First-principles data

ScSbSeTe2 (R3m), -2% biaxial strain in the (0001) plane | DFT (LDA) | total energy per atom referenced to zero strain: 6.675 meV per atom | mean biaxial stress (tension positive): -1.976 GPa
willemite-II trisilicon tetranitride (I-43d, cubic) | PET-MAD-S 1.6 (machine-learned potential) | E_f: -1.21 eV/atom; vs expt.: Si3N4 (P63): formation enthalpy = -828 kJ/mol (powder, 298.15 K, fluorine combustion calorimetry)
Ba2ZrTiO6 (P4/mmm, tetragonal), at p = 4 GPa | DFT-PBEsol (remark: doubtful) | harmonic average of the effective mass of holes over crystal directions: 1.200 m_e
InAlO3 (R32, rhombohedral) | DFT-r2SCAN | VRH shear modulus G: 96.54 GPa | Young's modulus (Voigt–Reuss–Hill average): 251.6 GPa | elastic stiffness constant C11: 376.1 GPa | elastic stiffness constant C12: 178.7 GPa | elastic stiffness constant C13: 125.9 GPa
LuAg2In (Fm-3m, cubic) | RPBE | E_f: -0.29 eV/atom
MoNiSi (F-43m) | DFT-PBE (remark: without LO-TO splitting) | highest optical phonon frequency at Γ: 284 cm-1
Al5P2As3 (R3m, rhombohedral) | PET-OMat-S (machine-learned potential) | E_f: -0.53 eV/atom
Zr2TiSSe5 (Cm, monoclinic), uniaxial [010] strain of +2% | r²SCAN+D3(BJ) | unit-cell edge length a: 13.75 Å | cell length b: 3.765 Å | cell length c: 8.726 Å | theoretical density: 5.020 g/cc | mean nearest-neighbour (NN) spacing: 2.579 Å | minimum distance from S to its nearest neighbors: 2.425 Å
Ag6Cr2O8BrCl (P4mm, tetragonal), uniaxial [100] strain of -3% | DFT (LDA) | cell length c: 5.278 Å | theoretical density: 6.201 g/cc | mean nearest-neighbour (NN) spacing: 1.977 Å | minimum distance from Br to its nearest neighbors: 2.529 Å | distance from Br to its farthest first-shell neighbor: 2.748 Å | mean strain normal to the load axis: 1.387 %
HgGeSe2 (Pmn21, orthorhombic), (001) plane strained biaxially by -2.4% | DFT-PBE (remark: doubtful: it relaxed to a cell whose proportions differ from the given one's by over 8%) | average volume per atom: 25.3 Å³ per atom
Hf2Sn2TeS3Se4, 2D form, +1% equibiaxial in-plane strain | DFT-PBEsol | work function Φ: 5.99 eV
hcp ruthenium metal, (11-20) plane strained biaxially by -2.4% | DFT-PBEsol | strain perpendicular to the (11-20) plane: 1.712 %
HfPb5C3Ge3 (P3m1, trigonal) | DFT-r2SCAN | DOS near EF (about ±0.4 eV): 0.439 states/eV per atom
Mo2SSe3 (P-6m2, hexagonal), (0001)-plane biaxial strain: +1.5%, cell clamped out of plane | MS2 (remark: doubtful) | conduction-band effective mass: 0.69 m_e
Ge2STe (Cm, monoclinic), (001)-plane biaxial strain: +2%, cell clamped out of plane | DFT-r2SCAN | mean nearest-neighbour (NN) spacing: 2.586 Å | minimum distance from Te to its nearest neighbors: 2.795 Å | distance from Te to its farthest first-shell neighbor: 3.415 Å
WReS4 (P-6m2, hexagonal), at p = 2 GPa | DFT (LDA) | magnetic moment: 0.00 μ_B/atom